DFT results

[SG4] ordered HfSn0.5Ge0.5O4 [#65]: transverse sound velocity vt of the polycrystalline aggregate = 3.616 km/s, Debye temperature from elastic constants = 530.8 K
[HISS] rutile NbO2 [P42/mnm]: transverse sound velocity vt of the polycrystalline aggregate = 4.540 km/s, Debye temperature from elastic constants = 669.0 K; vs experimental value: NbO2 (I41/a): Debye temperature = 591 K (single crystal, 295 K, from elastic constants, ultrasonic pulse transit times); NbO2 (tetragonal, I41/a): transverse speed of sound = 4.041 km/s (296 K, Hill average from single-crystal constants, ultrasonic pulse)